Computed values

crystal & space group & system & theory & remark & result & measured \\
\hline
TiS2 & - & free-standing 2D crystal & GFN1-xTB (tight binding) & - & calculated maximum gap around the Fermi energy 0.508 eV; calculated occupied-unoccupied gap 0.508 eV & - \\
Ge3N4 & I-43d, no. 220 & carbon dopant on a nitrogen site, 12.5% C doping & vdW-DF-C09 & doubtful & calculated maximum gap around the Fermi energy 1.008 eV & - \\
Sn2GeSiO8 & Cmmm, no. 65 & - & SCAN & - & calculated maximum gap around the Fermi energy 1.640 eV; calculated occupied-unoccupied gap 1.640 eV & - \\
Pb3SSe2 & Immm, no. 71 & - & DFT-PBE & - & calculated maximum gap around the Fermi energy 0.439 eV; calculated occupied-unoccupied gap 0.439 eV & - \\
SnGeSTe & R3m & neutral S-on-Te antisite, 28-atom cell & TASK & - & calculated maximum gap around the Fermi energy 0.609 eV; calculated occupied-unoccupied gap 0.609 eV & - \\
RbCsSCl6 & F-43m, no. 216 & - & HSE06@PBE & - & calculated maximum gap around the Fermi energy 3.104 eV; calculated occupied-unoccupied gap 3.104 eV & - \\
YSeH & P-6m2, no. 187 & neutral yttrium vacancy defect, 24-atom supercell & DFT-HSE06 & - & calculated maximum gap around the Fermi energy 2.048 eV; calculated occupied-unoccupied gap 0.000 eV & - \\
Ge3Si3N8 & P-6, no. 174 & - & r2SCAN+rVV10 & - & calculated maximum gap around the Fermi energy 3.956 eV; calculated occupied-unoccupied gap 3.956 eV & - \\
Si2N2O & Cmc21 & neutral Si vacancy, 30-atom cell & mBJ & - & calculated maximum gap around the Fermi energy 3.199 eV; calculated occupied-unoccupied gap 3.037 eV & - \\
Y2O3 & R-3c, no. 167 & - & DFT-r2SCAN & - & calculated maximum gap around the Fermi energy 5.058 eV; calculated occupied-unoccupied gap 5.058 eV & Y2O3 (Ia-3): band gap = 5.6 eV (approximate value) \\
Gd2O2Se & P-3m1, no. 164 & - & DFT-PBEsol & - & calculated maximum gap around the Fermi energy 1.278 eV; calculated occupied-unoccupied gap 1.278 eV & optical gap = 3.6 eV (roughly, at an unstated temperature, on a powder) \\
Sc2GaAlO6 & Cm & neutral H interstitial, 30-atom cell & r2SCAN+D3(BJ)-ATM & - & calculated maximum gap around the Fermi energy 3.634 eV; calculated occupied-unoccupied gap 0.000 eV & - \\
La2CaS4 & I-42d, no. 122 & - & HSE06@PBE & - & calculated maximum gap around the Fermi energy 3.297 eV; calculated occupied-unoccupied gap 3.297 eV & La2CaS4 (Th3P4 type, I-43d): band gap = 2.7 eV (powder) \\
MgO & Fm-3m & neutral O vacancy, 32-atom cell & PBE0 & - & calculated maximum gap around the Fermi energy 5.077 eV; calculated occupied-unoccupied gap 5.077 eV & undoped MgO (rock-salt, Fm-3m): band gap = 7.8 eV (approximate) \\
ZrSiC2 & P3m1, no. 156 & - & SCAN & - & calculated maximum gap around the Fermi energy 1.395 eV; calculated occupied-unoccupied gap 1.395 eV & - \\
Rb2PtS2 & Immm & - & DFT-PBE & - & calculated maximum gap around the Fermi energy 1.175 eV; calculated occupied-unoccupied gap 1.175 eV & - \\
SiS2 & P21/c, no. 14 & - & vdW-DF-cx & - & calculated maximum gap around the Fermi energy 2.800 eV; calculated occupied-unoccupied gap 2.800 eV & - \\
PtSe2 & - & indium dopant on a platinum site in a sheet, 25% In doping & DFT-PBEsol & - & calculated maximum gap around the Fermi energy 0.790 eV; calculated occupied-unoccupied gap 0.000 eV & - \\
Au2S & Pn-3m & - & DFT-PBEsol & - & calculated maximum gap around the Fermi energy 1.952 eV; calculated occupied-unoccupied gap 1.952 eV & - \\
Ge4SSe3 & Pm, no. 6 & neutral antisite selenium on the germanium sublattice (site 3 of 4), 32-atom supercell & HSE06@PBE & - & calculated maximum gap around the Fermi energy 1.034 eV; calculated occupied-unoccupied gap 1.034 eV & GeS0.25Se0.75 (alloy, Pnma): band gap = 1.27 eV (nanostructure, diffuse reflectance) \\
Al4Ga3As7 & Cm, no. 8 & zinc dopant on a gallium site (site 2 of 3), substitution level 1/9 & DFT-PBEsol & - & calculated maximum gap around the Fermi energy 0.509 eV; calculated occupied-unoccupied gap 0.000 eV & - \\
polar orthorhombic HfO2 & Pca21, no. 29 & neutral oxygen vacancy defect (4-fold site), 24-atom supercell & HSEsol & - & calculated maximum gap around the Fermi energy 2.965 eV; calculated occupied-unoccupied gap 2.269 eV & HfO2 (phase not stated): band gap = 6.0 eV (gate oxide) \\
CsCu2Br3 & Cmcm & neutral Cu-on-Br antisite (4-fold site), 24-atom cell & r2SCAN+rVV10 & - & calculated maximum gap around the Fermi energy 2.147 eV; calculated occupied-unoccupied gap 2.147 eV & undoped CsCu2Br3 (Cmcm): optical gap = 3.89 eV (powder, photoluminescence excitation peak at room temperature) \\
AlScN2 & P3m1, no. 156 & selenium dopant on a nitrogen site (site 2 of 6), substitution level 1/18 & rSCAN & - & calculated maximum gap around the Fermi energy 3.019 eV; calculated occupied-unoccupied gap 0.000 eV & - \\